First-principles data

* HfTi$_2$C$_3$ (space group #164): PBEsol (remark: without LO-TO splitting) top zone-centre optical mode 692 cm-1
* L12 TiPd$_3$: PET-OMAD-S (machine-learned potential) (remark: without LO-TO splitting) top zone-centre optical mode 210 cm-1
* fluorite-type PtGa$_2$ (space group #225), applied [110]–[001] shear of +1.12%: PBEsol (remark: without LO-TO splitting) top zone-centre optical mode 170 cm-1
* TiZn3 (space group Fm-3m): PET-OMat-S (machine-learned potential) (remark: without LO-TO splitting) top zone-centre optical mode 227 cm-1
* ZrSiO$_4$ (space group #141): LDA (remark: without LO-TO splitting) top zone-centre optical mode 1021 cm-1; vs observed: highest zone-centre phonon 1008 cm⁻¹ (zircon, tetragonal, Raman spectroscopy)
* LiAlSi (space group F-43m), -1% biaxial strain in the (110) plane: PBEsol+D3(BJ) (remark: without LO-TO splitting) top zone-centre optical mode 406 cm-1
* TiCuAl$_2$ (space group #187): PET-MAD-S 1.6 (machine-learned potential) (remark: without LO-TO splitting) top zone-centre optical mode 330 cm-1
* KN3 (space group R-3m): PBEsol (remark: without LO-TO splitting) top zone-centre optical mode 2205 cm-1; vs observed: KN3 (I4/mcm): highest zone-centre phonon 2030 cm⁻¹ (powder, IR spectroscopy)